First-principles data

wurtzite CdTe (P63mc) | DFT-r2SCAN | computed width of the largest electronic gap close to E$_{F}$: 1.221 eV | computed ε(lowest unoccupied) − ε(highest occupied): 1.221 eV [lab value: CdTe (wurtzite, P63mc): band gap 1.53 eV (nanostructure, micro-photoluminescence)]
scacchite (MnCl2) (R-3m), sheet, 1 layer | DFT (LDA) (remark: not the ground state) | ionization potential: 6.3 eV